According to DFT (r2SCAN), Ni2Ir (space group Cmcm) has a maximum local magnetic moment of 0.82 Bohr magnetons, a magnetization of 0.66 T, a Fermi-level spin polarization magnitude of 40 % and an energy gain of the FM state over the most stable alternative spin configuration of 5 meV per magnetic atom.

At the DFT (r2SCAN) level, ScFe4Al8 (space group I4/mmm) shows a maximum local magnetic moment of 1.92 Bohr magnetons, a magnetization of 0.42 T, a Fermi-level spin polarization magnitude of 44 % and an energy gain of the FM state over the most stable alternative spin configuration of 10 meV per magnetic atom. In the lab, it shows an ordered moment of 1.19 μB (single crystal, for Fe, 8 K, single-crystal neutron diffraction).

At the r²SCAN+U level, CaVO2 (space group R-3m) shows a maximum local magnetic moment of 2.20 Bohr magnetons, a magnetization of 0.00 T and an energy gain of the FM state over the most stable alternative spin configuration of -129 meV per magnetic atom.

According to DFT-PBEsol, Co5Al4Ge (space group P4/mmm) (remark: the magnetic order is undecided) has a maximum local magnetic moment of 0.54 Bohr magnetons, a magnetization of 0.12 T, a Fermi-level spin polarization magnitude of 36 % and an energy gain of the FM state over the most stable alternative spin configuration of 1 meV per magnetic atom.

At the DFT (r2SCAN) level, Ca3CoIrO6 (space group R-3c) shows a maximum local magnetic moment of 2.63 Bohr magnetons and a magnetization of 0.00 T.

At the DFT (r2SCAN) level, L12 MnNi3 (space group Pm-3m) shows a maximum local magnetic moment of 3.54 Bohr magnetons, a magnetization of 1.45 T and a Fermi-level spin polarization magnitude of 30 %. When MnNi3 (Pm-3m) is measured, the ordered moment is 3.18 μB (powder, for Mn, ordered, W = 0.905, neutron diffraction) and the saturation magnetisation is 1.09 T (0 K, atomically ordered, absolute saturation).

According to DFT (r2SCAN), BaPrBi (space group I4/mmm) (remark: 4f moments left out; the magnetic order is undecided) has a maximum local magnetic moment of 0.39 Bohr magnetons, a magnetization of 0.07 T, a Fermi-level spin polarization magnitude of 44 % and an energy gain of the FM state over the most stable alternative spin configuration of 1 meV per magnetic atom.

According to DFT (r2SCAN), Fe2Pd (space group Fd-3m) has a maximum local magnetic moment of 2.91 Bohr magnetons, a magnetization of 1.78 T, a Fermi-level spin polarization magnitude of 52 % and an energy gain of the FM state over the most stable alternative spin configuration of 183 meV per magnetic atom.